{"formula": "TiMo3S7Te", "sg": "P3m1, no. 156", "case": "Ta atom occupying a Mo lattice site (Ta_Mo) (site 3 of 3), 1 out of 9", "xc": "HSE06", "remark": "doubtful: the cells may be in different spin or electronic states, so their differences needn't come from the stated change", "total spin magnetic moment of the cell [μB]": 1.891, "maximum local spin moment [μB]": 0.482}
{"formula": "MgZrSn", "sg": "P4/nmm, no. 129", "xc": "r²SCAN+rVV10", "formation enthalpy [eV atom⁻¹]": -0.39}
{"formula": "Ru2Al3", "sg": "I4/mmm, no. 139", "case": "Mo atom occupying an Al lattice site (Mo_Al) (next to 6 Al and 8 Ru), 1 out of 15", "xc": "PBEsol", "density of states within about 0.4 eV of the Fermi energy [states/eV per atom]": 0.258}
{"formula": "V4AgTe8", "sg": "I-4m2, no. 119", "case": "I atom occupying a Te lattice site (I_Te) (4-fold site), 1 out of 16", "xc": "AM05", "remark": "doubtful: it includes the strain energy of another functional's geometry", "energy of substitution [eV]": 0.00}
{"formula": "Y3C", "sg": "Immm, no. 71", "case": "(010) face, slab thickness = 7.4 Å", "xc": "r²SCAN+SOC", "vacuum work function [eV]": 2.64}
{"formula": "Hf3ZrS5Se3", "sg": "P3m1, no. 156", "case": "Bi atom occupying a Hf lattice site (Bi_Hf) (site 2 of 3), 1 out of 9", "xc": "r²SCAN+D3(BJ)", "lattice constant a [angstrom]": 3.704, "unit-cell parameter c [angstrom]": 23.98, "average bond length at the dopant site (6 nearest neighbors) [angstrom]": 2.724, "per-atom volume change ΔV/V_0 [%]": 1.190}
{"formula": "Sc12GaAl3", "sg": "P4/mmm, no. 123", "case": "neutral Al-site vacancy (V_Al) (site 2 of 2), 32-atom supercell, elemental reference states", "xc": "r2SCAN", "E_f [eV]": 3.72}
{"formula": "Hf2ZrTi2S10", "sg": "C2/m", "case": "sheet, 1 layer", "xc": "SOGGA", "calculated electronic band gap [eV]": 0.52}
{"formula": "HfTiNbSn", "sg": "P4mm", "case": "(110) surface, 7.4 Å film", "xc": "r²SCAN+SOC", "remark": "doubtful: it includes the strain energy of another functional's geometry", "surface formation energy [J/m²]": 1.61}
{"formula": "Ge3AsP2", "sg": "C2/m, no. 12", "case": "In atom occupying a Ge lattice site (In_Ge) (next to 1 Ge and 3 P), 1 out of 18", "xc": "HSE06+D3(BJ)", "remark": "doubtful", "total spin magnetic moment of the cell [μB]": 0.500, "maximum local spin moment [μB]": 0.050}
{"formula": "PdAgSn4", "sg": "P4/mmm, no. 123", "case": "Ge atom occupying a Sn lattice site (Ge_Sn), 1 out of 16", "xc": "HSE06", "density of states within about 0.4 eV of the Fermi energy [states/eV per atom]": 0.409}
{"formula": "Cs3Ag2Cl3Br2", "sg": "Fmmm, no. 69", "case": "Se atom occupying a Cl lattice site (Se_Cl) (next to 6 Cs), 1 out of 9", "xc": "vdW-DF2", "remark": "doubtful: the result may have an error that comes from the set-up or the analysis", "maximum local spin moment [μB]": 0.471}
{"formula": "CdZn3S3Te", "sg": "P3m1", "case": "neutral Zn vacancy (site 4 of 6), 48-atom cell", "xc": "PBEsol", "remark": "doubtful: the moment doesn't fit the electron count, so bands are partly filled on this k-mesh", "calculated HOMO-LUMO gap [eV]": 0.000, "calculated largest eigenvalue gap in the neighborhood of the Fermi level [eV]": 0.202}
{"formula": "ilmenite-type MgGeO3", "sg": "R-3, no. 148", "case": "Ti atom occupying a Ge lattice site (Ti_Ge), 1 out of 8", "xc": "PBEsol", "calculated largest eigenvalue gap in the neighborhood of the Fermi level [eV]": 3.775, "calculated HOMO-LUMO gap [eV]": 3.775, "experiment": "undoped MgGeO3 (Pbca): optical gap = 5.68 eV (polycrystal, 295 K, diffuse reflectance)"}
{"formula": "Pb2CdSe2Te", "sg": "P-3m1, no. 164", "case": "neutral Cd-site vacancy (V_Cd), 24-atom supercell, elemental reference states", "xc": "MACE-MPA-0 (machine-learned potential)", "E_f [eV]": 1.46}
{"formula": "MnCu2Ga3", "sg": "P4/mmm, no. 123", "xc": "PBEsol+DMFT", "long-time d-shell moment in the paramagnet (maximum over sites) [μB]": 2.618, "highest instantaneous on-site magnetic moment of the d electrons [μB]": 3.013}